First-principles data

Formula  Space group  Case  Functional  Remark  Result  experiment
LaPdGaAl2  Imm2  -  r2SCAN  -  energy of formation -0.8 eV per atom  -
NaRbSe  P4/nmm  -  GAM  doubtful  hole mass (harmonic mean over directions) 1.313 m_e  -
Ga3NP2  C222  -  HSE06  -  volume 17 Å³ per atom  -
BaPdTe2  I-4m2  -  r2SCAN  -  energy of formation -1.1 eV per atom  -
cesium tetrafluoroaluminate  P4/mmm  -  PET-MAD-S 1.6+D3(BJ) (machine-learned potential)  -  volume 15 Å³ per atom  CsAlF4 (P-62m): volume = 16.12 Å³/atom (diffraction)
AgIrS2  P-3m1  constrained to the NaIrS2 lattice  rev-vdW-DF2  -  theoretical band gap 0.3 eV  -
GaMoNbTi  P4mm  -  r2SCAN  -  lattice constant a 3.276 Å; lattice constant c 6.016 Å; density 7.880 g/cm³; mean distance to the nearest neighbour 2.745 Å  -
Ta8Al  I4/mmm  -  BEEF-vdW  -  lowest optical phonon at the zone centre (negative if imaginary) 61.76 cm⁻¹  -